MoSSe (space group #187) (uniaxial strain ∥ [0001]: -0.5%) was studied in SevenNet-l3i5+D3(BJ) (machine-learned potential), where its lowest optical phonon at the zone centre (negative if imaginary) equals 17.86 cm⁻¹. stannite copper zinc tin selenide ((100) biaxial strain, ε = -1.5%) was studied in PET-OMat-S+D3(BJ) (machine-learned potential), where its energy relative to the unstrained cell equals 2.075 meV/atom and its mean in-plane stress, positive in tension equals -0.970 GPa. Sc2PbS4 (space group Pnma) (+2.4% biaxial strain in the (001) plane, other dimensions held) was studied in PBE0, where its calculated smallest direct gap equals 3.404 eV. Within MACE-MPA-0 (machine-learned potential), Ga2Al3As3Sb2 (space group R3m) (remark: without LO-TO splitting) is found to have a highest zone-center phonon frequency of 347 cm⁻¹. Within PET-OMat-S (machine-learned potential), carborundum (space group #187) is found to have an energy relative to the Pmma structure of 879.5 meV/atom. When PbSb2O6 (P-31m) is measured, the refractive index is 1.92 (at 589 nm, along c, immersion in Cargille liquids). Within PBEsol, PbSb2O6 (space group P-31m) is found to have a lowest optical phonon at the zone centre (negative if imaginary) of 76.00 cm⁻¹, a mean electronic relative permittivity of 4.515 and a long-wavelength refractive index (mean over directions) of 2.125. Within LDA, bismuth telluride chloride (space group #186) (remark: doubtful) is found to have a mean electronic relative permittivity of 9.955 and a long-wavelength refractive index (mean over directions) of 3.155. InGaAs2 (space group #156) was studied in LDA (remark: without LO-TO splitting), where its highest zone-center phonon frequency equals 255 cm⁻¹.